## AgCuS (space group P4/nmm), +2.4% biaxial strain in the (100) plane
PBEsol results
V/N: 16 A^3/atom
experiment: unstrained AgCuS (Pmc21): volume = 17.63 Å³/atom (120 K, diffraction)

## Mg2Zn3O5 (space group Imm2)
MACE-MPA-0+D3(BJ) (machine-learned potential) results
V/N: 12 A^3/atom

## InAl5N5Sb (space group #156), biaxial ε_∥ = -2%, (0001) plane
PBEsol results
V/N: 13 A^3/atom

## Mg4GeHfO8 (space group P3m1)
MACE-MPA-0 (machine-learned potential) results
V/N: 12 A^3/atom

## thiospinel FeCr2S4, biaxial ε_∥ = -1.5%, (001) plane
PBE results
remark: not the ground state
V/N: 18 A^3/atom
experiment: unstrained FeCr2S4 (Fd-3m): volume = 17.85 Å³/atom (diffraction)

## Sb (space group #148)
r2SCAN results
V/N: 32 A^3/atom
experiment: Sb (R-3m): volume = 30.21 Å³/atom (299 K, diffraction)

## Tb2BiO2 (space group I4/mmm), +3% biaxial strain in the (100) plane
PET-OMat-S (machine-learned potential) results
V/N: 22 A^3/atom

## BaTiTe3 (space group #194)
PBE results
V/N: 32 A^3/atom

## TaMnB2 (space group #38)
MACE-MPA-0 (machine-learned potential) results
remark: doubtful: it relaxed to a cell whose proportions differ from the given one's by over 8%
V/N: 10 A^3/atom

## Zr3P2S3 (space group #189), uniaxial strain ∥ [0001]: -0.5%
PET-OMAD-S (machine-learned potential) results
V/N: 19 A^3/atom

## ilmenite-type CdSnO3
PET-MAD-S 1.6 (machine-learned potential) results
V/N: 13 A^3/atom

## As3N5 (space group #44)
SevenNet-0 (machine-learned potential) results
V/N: 12 A^3/atom